Computed values

HfSnO4 (Cmmm), +1.6% biaxial strain in the (100) plane, other dimensions held
functional: PBE
static permittivity: 20

mercury thiogallate (P-42m)
functional: PBE
remark: doubtful
static permittivity: 12

Mg4SeTe3 (P3m1)
functional: LDA
static permittivity: 8

berndtite (tin disulfide) (P-3m1)
functional: PBE+D3(BJ)
static permittivity: 15
expt.: static permittivity 17.8 (in the basal plane)

LuYAl2O6 (Imm2), on the lattice of LaYAl2O6
functional: r2SCAN
static permittivity: 47

LaH2F (P6/mmm), -3% uniaxial strain along [11-20]
functional: PBEsol
static permittivity: 15

Al2PAs (P3m1), -1% uniaxial strain along [0001]
functional: PBEsol
static permittivity: 11

zinc-blende CuCl (F-43m)
functional: PBEsol
remark: doubtful
static permittivity: 8
expt.: static permittivity 7.5 (cubic, point group -43m, 298 K)

c-boron arsenide, +2.25% shear strain between [110] and [001]
functional: PBEsol
static permittivity: 10

InAlN2 (P3m1), at 20 GPa
functional: PBEsol
remark: doubtful
static permittivity: 10

tetragonal lithium indium oxide, -1.2% biaxial strain in the (001) plane
functional: PBE
static permittivity: 22

bismuth triiodide (P-31m)
functional: PBE+D3(BJ)
static permittivity: 14
expt.: BiI3 (R-3): static permittivity 54 (in the basal plane)

KNaSe (Pnma)
functional: PBEsol
static permittivity: 9

rhombohedral barium titanate (R3m), +3% biaxial strain in the (0001) plane, other dimensions held
functional: PBE
static permittivity: 27
expt.: unstrained BaTiO3 (trigonal perovskite, R3m): static permittivity 500 (173 to 203 K, approximate, below 100 MHz)

KI (Pm-3m)
functional: PBE
static permittivity: 10
expt.: KI (phase not stated): static permittivity 5.1 (single crystal, 293 K, at 1 kHz)

lithium scandate (I4_1/amd)
functional: PBEsol
static permittivity: 24

SnGeO4 (P2/c), -3.6% biaxial strain in the (100) plane
functional: PBEsol
static permittivity: 15

SbCl3 (R-3)
functional: PBE+D3(BJ)
static permittivity: 8
expt.: SbCl3 (Pnma): static permittivity 5.4 (at 3.6e8 Hz)

SrLaAlO4 (I4mm)
functional: PBEsol
static permittivity: 21
expt.: SrLaAlO4 (I4/mmm): static permittivity 17

SrBi2O6 (P-31m), +3% uniaxial strain along [0001], other dimensions held
functional: PBEsol
static permittivity: 12

demicheleite-(Br) (bismuth sulfobromide) (Pnma)
functional: PBE+D3(BJ)
static permittivity: 34

wurtzite gallium nitride
functional: PBE
static permittivity: 11
expt.: static permittivity 9 (hexagonal, 298 K)

titanium dioxide (P6_222)
functional: PBE
static permittivity: 9
expt.: TiO2 (rutile, P42/mnm): static permittivity 173 (single crystal, along the principal crystal axis)

Ba2SrTeO6 (R-3)
functional: PBEsol
static permittivity: 18